compound & symmetry & case & theory & remark & result & measured \\
\hline
tetragonal CaO & No. 139 & neutral interstitial hydrogen atom, biaxially strained by +3% in the (001) plane, supercell of 32 atoms, oxygen-rich & DFT (r2SCAN) & - & formation energy 2.9 eV & - \\
TaN & - & thin (11-20)-oriented layer, thickness of about 9 Å, with substitution of the outermost Ta by W & DFT (PBEsol) & - & mean distance to the nearest neighbour 2.131 Å; height between the outermost atoms 7.030 Å; distance from a replaced site to the nearest atom of the rest of the film 2.028 Å & - \\
InSb & - & neutral indium monovacancy, 32-atom host supercell, Sb-rich regime & PET-MAD-S 1.6 (machine-learned potential) & - & formation energy 2.3 eV & - \\
monoclinic W₂Nb₂CN₃ & No. 6 & neutral nitrogen monovacancy (site 1 of 3), 24-atom supercell, elemental reference states & PET-MAD-S 1.6 (machine-learned potential) & - & formation energy 2.0 eV & - \\
orthorhombic Na₆Cl₅I & No. 65 & neutral interstitial lithium atom, cell size N_atoms = 24 & DFT (PBEsol) & - & largest shift of a host atom 0.522 Å & - \\
2H-SiC & P63mc & (10-10) surface, 13.3 Å film, hydrogen-capped & DFT (PBE) & - & calculated band gap 2.6 eV & bulk SiC (2H, P63mc): band gap 3.2 eV \\
rhombohedral Mg₂SSe(11-20) surface & No. 160 & film 8.3 angstroms in thickness & HSE06@PBE & - & calculated smallest direct gap 3.862 eV & - \\
TiVSi4 & Amm2 & - & optB88-vdW & - & density of states within about 0.2 eV of the Fermi level 0.484 states/eV per atom & - \\
SnSi5C6 & P3m1 & neutral Si vacancy (site 3 of 5), 48-atom cell & DFT-LDA & - & net spin moment of the cell 0.000 μB; largest spin moment on one atom 0.000 μB & - \\
Bi2TeSe2 & C2/m & - & DFT-LDA & - & calculated band gap 0.0 eV & Bi2TeSe2 (alloy, R-3m): band gap 0.25 eV (ARPES at 10-80 K) \\
triclinic Cd₁₂S₁₀TeSe & No. 1 & - & DFT (PBEsol) & - & electron effective mass 0.10 electron masses & - \\
rock-salt ZnO & Fm-3m & (001) surface, 10.8 Å film & HSE06@PBE & - & ionization energy 6.6 eV & ZnO (P63mc): ionisation energy 7.82 eV (photoemission threshold) \\
rhombohedral NiRu(10-10) surface & No. 166 & film 5.3 angstroms in thickness & DFT (PBE) & - & calculated band gap 0.0 eV & - \\
orthorhombic WGeSi & No. 38 & bismuth replacing germanium (next to 5 Ge and 5 W), 1 of 8 replaced & vdW-DF-cx & - & density of states within about 0.4 eV of the Fermi level 0.237 states/eV per atom & - \\
cubic PrCd₃ & No. 225 & - & DFT (PBE) & not the ground state & density 7.959 g/cm³; mean distance to the nearest neighbour 3.188 Å; lattice constant a 7.362 Å; mean distance from Cd to its 8 nearest neighbours 3.188 Å & a = 7.2 Å (BiF3 (D0_3) type, structure type presumed) \\
FeSi-type OsSi(001) surface & - & film 12.0 angstroms in thickness & PET-MAD-S 1.6 (machine-learned potential) & - & surface energy 3.1 J/m² & - \\
cubic Si₄GeC₃ & No. 215 & neutral germanium self-interstitial, cell size N_atoms = 32 & DFT (PBE) & - & density of states within about 0.4 eV of the Fermi level 0.096 states/eV per atom & - \\
trigonal ZnHgSe₂(11-20) surface & No. 156 & film 4.1 angstroms in thickness & DFT (PBEsol) & - & electron affinity 3.8 eV & - \\
monoclinic VBiS₂Se₂ & No. 6 & - & PBE+D3(BJ) & doubtful & density of states within about 0.2 eV of the Fermi level 0.217 states/eV per atom & - \\
SbGaSe2Te & - & sheet & DFT (PBE) & doubtful & electron affinity 4.2 eV & - \\
monoclinic VTaO₅(010) surface & No. 11 & film 3.7 angstroms in thickness & DFT (PBEsol) & - & ionization energy 6.9 eV & - \\
spinel MgGa2O4 & Fd-3m & neutral Mg vacancy, 28-atom cell & DFT (PBE) & - & net spin moment of the cell 2 μB; largest spin moment on one atom 0.394 μB & - \\
Ga5P2As3 & Cm & - & MACE-MPA-0 (machine-learned potential) & - & formation energy -0.4 eV per atom & - \\
monoclinic Ge₈S₄TeSe₃ & No. 8 & - & revPBE & doubtful: it includes the strain energy of another functional's geometry & energy of mixing from Ge2SSe and Ge2STe in the Pmn21 structure 4.305 meV/atom & - \\